Calculated properties

SevenNet-l3i5 (machine-learned potential) gives CdPbHg2Se4 (P3m1) (1 + 1 superlattice) an elastic stiffness constant C11 of 50.64 GPa, an elastic stiffness constant C12 of 30.72 GPa, an elastic stiffness constant C13 of 29.30 GPa, an elastic stiffness constant C33 of 60.48 GPa and an elastic stiffness constant C44 of -2.31 GPa.

Experimentally, CaMgSi (Pnma) has a volume of 22.93 Å³/atom (296 K, diffraction). PET-OMat-S+D3(BJ) (machine-learned potential) predicts that CaMgSi (Pnma) has a V/N of 21.8 Å^3/atom.

DFT (PBE) predicts that orthorhombic HfTiGe₂ (Pmma, no. 51) has a density of states within about 0.4 eV of the Fermi energy of 0.529 states/eV per atom.

DFT (PBE) predicts that orthorhombic TiGaAl₂Sb₂As₂ (Pmm2, no. 25) (periodic 4/4 multilayer) has a V/N of 27.2 Å^3/atom.

DFT (PBEsol) gives cubic HfCd₂ (Fd-3m, no. 227) (remark: doubtful: the average over energy may be far from the value at the Fermi level itself, and can even change the other way) a density of states within about 0.4 eV of the Fermi energy of 0.964 states/eV per atom.

DFT (PBEsol) predicts that monoclinic Al₃Ga₃P₄As₂ (Cm, no. 8) (periodic 2/2 multilayer) has a directionally averaged hole effective mass (harmonic mean) of 0.255 m_0.

DFT (LDA) predicts that trigonal NbWSeSTe₂ (P3m1, no. 156) (periodic 1/1 multilayer) has a calculated energy gap of 0.00 eV.

PBE+D3(BJ) gives a 2D sheet of MoSe₂ (bilayer, 180° twist, Se above a hollow site) an ionisation energy of 5.06 eV.

DFT (r2SCAN) predicts that TaNbCN (Pmm2) (1 + 1 superlattice) has a density ρ of 11.15 g/cm^3, an average nearest-neighbor distance of 2.235 angstrom, an a-axis lattice constant of 2.999 angstrom, a cell length b of 5.731 angstrom, a c lattice constant of 5.196 angstrom and a mean nearest-neighbour (NN) distance of nitrogen for a coordination number of 6 of 2.259 angstrom.

rev-vdW-DF2 predicts that TaWSe2S2 (P-6m2) (2 + 2 superlattice) has an elastic stiffness constant C44 of 11.74 GPa and a frequency of the highest optical mode at Γ in the computed cell of 387.7 cm^-1.

DFT (PBEsol) predicts that trigonal CoZnOTe (P3m1, no. 156) has an a-axis lattice constant of 3.493 angstrom, a c lattice constant of 6.467 angstrom, a density ρ of 6.511 g/cm^3, an average nearest-neighbor distance of 2.098 angstrom and a mean nearest-neighbour (NN) distance of tellurium for a coordination number of 4 of 2.605 angstrom.

DFT (PBEsol) gives trigonal Ru₄CuNi (P-3m1, no. 164) (periodic 1/1 multilayer) a formation enthalpy of 0.18 eV/atom.

DFT (r2SCAN) predicts that PtAu (P-6m2) has a V/N of 16.6 Å^3/atom.

EAM (force field) gives orthorhombic FeCoPt₄Ni₂ (Pmmm, no. 47) (periodic 1/1 multilayer) a bulk elastic modulus of 218 GPa.

PET-MAD-S 1.6 (machine-learned potential) predicts that trigonal Cd₃HgSe₂Te₂ (P3m1, no. 156) has a V/N of 32.2 Å^3/atom.

Experiment gives ZnS0.5Te0.5 (alloy) a band gap of 2.36 eV. DFT (PBE) predicts that trigonal Zn₂STe (P3m1, no. 156) has a calculated energy gap of 0.28 eV.

In the lab, Pt (Fm-3m) shows a volume of 15.08 Å³/atom (diffraction). DFT (PBEsol) gives tetragonal Pt (I4/mmm, no. 139) a V/N of 15.2 Å^3/atom.

r²SCAN+rVV10 predicts that a sheet of In2SeS (two layers, turned 180°, Se over S) has a calculated energy gap of 1.74 eV.

GFN1-xTB (tight binding) predicts that hexagonal WMoSe₂S₂ (P-6m2, no. 187) (periodic 2/2 multilayer) (remark: doubtful: it relaxed to a cell whose proportions differ from the given one's by over 8%) has a directionally averaged hole effective mass (harmonic mean) of 1.087 m_0, an arithmetic mean of the Voigt and Reuss shear moduli of 33.10 GPa, a VRH Young's modulus of 82.84 GPa, an elastic stiffness constant C11 of 166.1 GPa, an elastic stiffness constant C12 of 30.80 GPa and an elastic stiffness constant C13 of 10.68 GPa.

revPBE+D3(BJ) predicts that trigonal Ge₄S₄Se₃Te (P3m1, no. 156) has a calculated energy gap of 0.00 eV.

SCAN predicts that trigonal CdHgZn₂S₂Se₂ (P3m1, no. 156) (periodic 2/2 multilayer) has a m_e* of 0.10 m_0.

PBE+D3(BJ) predicts that tetragonal AlAsS₂Se₂ (P-4, no. 81) has a formation enthalpy of -0.38 eV/atom.

rev-vdW-DF2 predicts that a 2D sheet of B₂CTe (180°-twisted bilayer, B-on-B stacking) (remark: doubtful) has an electron work function of 3.14 eV.

PBE+D3(BJ) predicts that a 2D sheet of NbSeTe has an a-axis lattice constant of 3.533 angstrom, an average nearest-neighbor distance of 2.660 angstrom and a vertical distance between the top and bottom atoms of 3.516 angstrom.